Calculated properties

[DFT-LDA] monoclinic SnZr5N6 (C2/m) (remark: doubtful: it includes the strain energy of another functional's geometry): ΔEf = -1.86 eV/atom
[HSE06@PBE] BaPbSn2O6 (Amm2), -1.6% biaxial strain in the (001) plane: theoretical direct gap Eg,dir = 3.133 eV
[GGA-PBEsol] trigonal InBP2 (P3m1) (remark: without LO-TO splitting): highest Γ-point phonon frequency = 700 cm-1
[GGA-PBE] tetragonal InCoRuTa (P4mm) (remark: doubtful): total magnetic moment per atom = 0.11 Bohr magnetons per atom
[GFN1-xTB (tight binding)] hexagonal GeSi4C7 (P-6), [11-20]–[1-100] shear strain: +1.5% (remark: doubtful): hole effective mass (harmonic mean over directions) = 0.628 m0
[rVV10] hcp Mg (P63/mmc), -3.6% biaxial strain in the (11-20) plane: V/N = 21.7 Å³ per atom; vs lab value: unstrained Mg (P63/mmc): volume 23.79 Å³/atom (diffraction)
[GGA-PBEsol] rhombohedral Al2AsP (R3m), biaxially strained by +1.5% in the (11-20) plane, cell otherwise fixed: static k value = 11.3
[r²SCANh] tetragonal Ti2CO2 (I-4m2), same cell size and shape as Ge2CO2: theoretical band gap = 1.96 eV